Calculated properties

tetragonal LaPt3P (space group #129) by r2SCAN => enthalpy of formation -1.15 eV/atom
hexagonal WB2P4 (space group #186), (20-21) slab by r2SCAN (remark: may be polar) => surface formation energy 2.17 J/m²
tetragonal Cs2Mg(OCN)4 (space group #121) by r2SCAN => enthalpy of formation -1.01 eV/atom
BP, doped with 10^19.6 cm⁻³ Be, grown at 1100 °C with anion share 0.35 by VASP (PBEsol with hybrid band edges) => decimal logarithm of the hole number density per cubic centimetre 19.59, log₁₀ of the solubility C_sol in cm⁻³ 19.08, supersaturation Δμ 0.294 eV
cubic Ag3NbSe4 (space group #215), V(Se)⁰ by r2SCAN+rVV10 => change in net magnetic moment per vacancy 0.00 Bohr magnetons
tetragonal SrPd6Bi (space group #123) by r2SCAN => density 10.85 g/cm^3, energy relative to competing phases 85 meV per atom, cohesive energy (E_coh) 3.89 eV/atom, DOS at the Fermi level 0.45 per eV per atom
CuInSiTe4 (space group I-4) by HSE06 => calculated band-gap energy 1.75 eV
cubic Mn3GeC (space group #221) by r2SCAN => atomic volume 12.8 Å³ per atom; vs measured: Mn3GeC (I4/mcm): volume = 11.68 Å³/atom (diffraction)
orthorhombic TiOBr (space group #59) by HSE06+D3 => enthalpy of formation -2.38 eV/atom
Ba3Sc4O9 (space group R-3) by HSE06 => calculated minimum direct band gap 5.32 eV
ThSb2 (space group P4/nmm) by PBE => density 8.83 g/cm^3, energy relative to competing phases -54 meV per atom, cohesive energy (E_coh) 4.67 eV/atom, DOS at the Fermi level 0.40 per eV per atom
rhombohedral Cs3I2 (space group #166) by vdW-DF3-opt2 => enthalpy of formation -1.23 eV/atom
CsAcRh4As4 (space group P4/mmm), (001) surface by r2SCAN+rVV10 => surface formation energy 0.48 J/m²
hexagonal Laves phase GdRu2 by r2SCAN => density 11.11 g/cm^3, energy relative to competing phases -113 meV per atom, cohesive energy (E_coh) 5.79 eV/atom, DOS at the Fermi level 0.97 per eV per atom
hexagonal RhB (space group #194), (10-11) slab by PBE => electron work function 5.19 eV
Ag(100)|MgO|NiO|ZnO at −1.3% strain by our DFT code (PBE) => work function 3.50 eV, E_ordering 197 meV, work per unit area to separate the interface into two free surfaces 0.379 J/m²
ZrGa2 (space group Cmmm) by r2SCAN => atomic volume 17.7 Å³ per atom; vs measured: volume = 17.69 Å³/atom (diffraction)
orthorhombic Be4GaAsTe4 (space group #31) by r2SCAN+rVV10 => density 5.12 g/cm^3, energy relative to competing phases 5 meV per atom, cohesive energy (E_coh) 3.62 eV/atom
NaLi2As (space group P63/mmc) by HSE06 => calculated minimum direct band gap 2.08 eV
orthorhombic AcRh6GaGe3 (space group #38), (122) slab by RPBE => RPBE adsorption energy of N -0.18 eV, RPBE adsorption energy difference E_ads(N) − E_ads(O) 0.04 eV
hexagonal YSF, face: (0 0 1) by a learned potential, on slabs that it relaxed and DFT didn't => area-weighted surface energy of the Wulff shape (MLIP-relaxed slabs, no DFT relaxation) 0.85 J/m², area fraction of the dominant facet family in the Wulff shape (MLIP-relaxed slabs, no DFT relaxation) 63 %, Wulff shape flatness (MLIP-relaxed slabs, no DFT relaxation) 1, equilibrium morphology elongation (slabs optimised with an ML potential, not with DFT) 1.25, Wulff shape sphericity (MLIP-relaxed slabs, no DFT relaxation) 0.86, relative area of the {001} form in the equilibrium morphology (slabs optimised with a machine-learning force field, not by DFT) 30 %
ZrNCl (space group P4/nmm) by HSE06 => calculated minimum direct band gap 3.12 eV; vs measured: ZrNCl (R-3m): smallest direct gap = 3.4 eV (at an unstated temperature, by optical absorption)
SrAlGeH (space group R-3m) by HSE06 => calculated band-gap energy 0.54 eV
BaAl2ThN4 (space group P21) by r2SCAN+rVV10 => calculated band-gap energy 2.47 eV
tetragonal CaZrV2O8 (space group #119) by HSE06 => calculated band-gap energy 3.98 eV
Li2SeO4 (space group I-42d) by r2SCAN => density 3.21 g/cm^3, energy relative to competing phases 16 meV per atom, cohesive energy (E_coh) 3.99 eV/atom
orthorhombic Tl2AlSe2Br (space group #67) by HSE06+D3 => net magnetization 0.00 Bohr magnetons per atom
orthorhombic ZrCo2SiC (space group #63) by r2SCAN => enthalpy of formation -0.55 eV/atom
GaP (1.5 µm, 5e15 cm⁻³ doping) by VASP (PBE) => VBR 58.2 V, electron ionization threshold energy 2.74 eV, electron drift velocity at the onset of breakdown 0.729 10⁷ cm/s
monoclinic RbCoS2 (space group #15) by r2SCAN+rVV10 => atomic volume 25.1 Å³ per atom
monoclinic LiSr2IO6 (space group #12) by HSE06 => calculated band-gap energy 4.69 eV
0.15% Hf-doped Cu with 60 nm grains and Σ5(100) twist GBs by our DFT code (PBE) with saddles => host-metal activation energy in the covered boundary 1.29 eV, intragranular solute concentration 0.029 at%, segregation energy (E_segr) -0.793 eV, log₁₀(τ/h) 2.99